crystal	space group	system	method	result	lab value
Cu2CdSiTeSe3	Cm	-	HSE	Δn at 248 nm (HSE06 bands) 0.178; index of refraction at λ = 248 nm (HSE06) 2.84	-
Ti3Os2Zn	P4/mmm	-	r²SCAN	theoretical density 11.04 g/cc; decomposition energy (negative if stable) 1 meV/atom; cohesive energy 5.92 eV atom⁻¹; Fermi-level density of states 0.17 per eV per atom	-
wurtzite ZnSe	-	-	r2SCAN+rVV10	enthalpy of formation -0.8 eV atom⁻¹	ZnSe (F-43m): formation enthalpy = -163 kJ/mol (298 K)
ordered Ba0.8Sr0.2O	R-3m	-	r2SCAN+rVV10	magnetic moment 0.0 μB/atom	-
rhombohedral LaAlO3	-	-	r2SCAN0	ε_inf 3.99; lowest Γ-point optical vibrational wavenumber 34 cm^-1; highest zone-centre vibrational frequency including the LO shift 795 cm^-1	electronic permittivity = 4.51 (perovskite, single crystal, FTIR reflectivity with factorized TO-LO fit)
Zr3SiO8	I-42m	-	r²SCAN	magnetic moment 0.0 μB/atom	-
CaAl2Si2-type BaMg2As2	P-3m1	-	HSE	calculated VBM–CBM gap 1.7 eV	-
Mn2Pd4InSb	R-3m	(11-20) surface	r²SCAN	γ_surf 1.0 J m⁻²	-
Sc4Cr2O9	P-3c1	-	HSE	calculated minimum direct band gap 4.83 eV	-
TiCuGa2	P4/mmm	-	anisotropic Eliashberg theory in r2SCAN	r2SCAN superconducting critical temperature from the anisotropic Eliashberg equations with any spin–orbit coupling (SOC) correction applied 0.0 K	-
MgGa2Se2S2	R-3m	-	r2SCAN+rVV10, without spin-orbit coupling, over all directions	me* 0.18 mₑ	-
Ag2ZrF7	C2/c	-	PBE0	mean atomic volume 15 Å3/atom	-
InSbBr6	C2	-	r2SCAN+rVV10 with independent particles and HSE06's gap, at 589 nm	birefringence at 589 nm (if below the direct band gap) 0.057; real part of the refractive index at 589 nm (provided the direct gap exceeds the photon energy) 2.34	-
BaPd3As	Imma	-	isotropic Eliashberg theory in r2SCAN	isotropic Eliashberg Tc 0.0 K	-
La3MgO	Pm-3m	-	r2SCAN+rVV10	mean atomic volume 27 Å3/atom	-
CsSb2S4	P-1	-	r2SCAN's bands fitted to HSE06's (with spin-orbit coupling)	energy gap Eg of the band structure used, at the HSE06+SOC level 1.91 eV	-
Zr4Ga2S(40-1) surface	C2/m	-	r²SCAN	γ_surf 1.5 J m⁻²	-
BiSbTeSe2	R3m	-	r2SCAN's bands fitted to HSE06's (with spin-orbit coupling)	energy gap Eg of the band structure used, at the HSE06+SOC level 0.09 eV	-
wurtzite BeO	P63mc	-	a photodiode's simulation (drift-diffusion, with HSE06's gap and AMSET on r2SCAN's bands)	efficiency-bandwidth product 0.00 GHz; QE (λ = 248 nm) 0.00 %	-
NaCuO2	C2/m	-	r2SCAN+U	mean atomic volume 11 Å3/atom	volume = 11.44 Å³/atom (diffraction)
Ti2Ta2C3	C2/m	-	r²SCAN	theoretical density 9.73 g/cc; decomposition energy (negative if stable) 21 meV/atom; cohesive energy 7.73 eV atom⁻¹; Fermi-level density of states 0.29 per eV per atom	-
Cd2ZnSe2S	Imm2	-	HSE	calculated minimum direct band gap 1.74 eV; theoretical density 5.17 g/cc; decomposition energy (negative if stable) 37 meV/atom	-
HfZrP	Pnma	-	r²SCAN	bulk modulus B0 136 GPa	-
NaRhBi	Pnma	-	r2SCAN+rVV10	mean atomic volume 22 Å3/atom	-